Calculated properties

## monoclinic ordered Ga0.5Al0.5N in P2/m
PET-OMAD-S (machine-learned potential) results
volume: 8.9 Å³ per atom

## TiSiC2 in R3m, +1.6% uniaxial strain along [0001]
r2SCAN+D3(BJ)-ATM results
lowest optical phonon at the zone centre (negative if imaginary): 177.0 cm⁻¹

## trigonal Co2AuCu3Sn6 in P312
PBE results
remark: doubtful: it includes the strain energy of another functional's geometry
formation energy: -0.04 eV per atom

## trigonal Fe3AuZn2 in P-3m1
PBE results
magnetic moment: 1.20 μB per atom

## orthorhombic ordered In0.8Ga0.2Sb in Imm2
PET-OMAD-S (machine-learned potential) results
formation energy: -0.08 eV per atom

## tetragonal ordered Sn0.5Si0.5C in P-4m2, +0.5% (100) biaxial strain
PET-OMat-S (machine-learned potential) results
volume: 13.3 Å³ per atom

## orthorhombic EuCuAl in Amm2
PBE+U results
formation energy: -0.20 eV per atom

## trigonal Sr3Hf2SnO9 in P-3m1, under biaxial strain of +1.6% in the (0001) plane, other dimensions fixed
PBEsol results
energy relative to the unstrained cell: 7.927 meV/atom
mean in-plane stress, positive in tension: 5.905 GPa

## rhombohedral GaVSi2 in R3m
rev-vdW-DF2 results
density: 4.943 g/cm³
mean distance to the nearest neighbour: 2.543 Å
lattice constant a: 2.954 Å
lattice constant c: 23.58 Å
mean distance from the Si site to its first shell of neighbours: 2.737 Å

## YIn2N3 in P-3m1
LDA results
remark: doubtful
static dielectric constant: 38.4

## orthorhombic Rb2SnO2 in P212121, -1.5% (001) biaxial strain
r²SCAN results
volume: 23.9 Å³ per atom
experimental value: unstrained Rb2SnO2 (P212121): volume = 24.10 Å³/atom (diffraction)

## cubic lead(II) telluride (PbTe) in Fm-3m, 4 GPa
PBEsol results
lattice constant a: 6.284 Å
density: 8.962 g/cm³
mean distance to the nearest neighbour: 3.142 Å
experimental value: PbTe (Fm-3m) at ambient pressure: density = 8.16 g/cm³ (given as specific gravity); PbTe (cubic NaCl type, Fm-3m) at ambient pressure: a = 6.45 Å (300 K)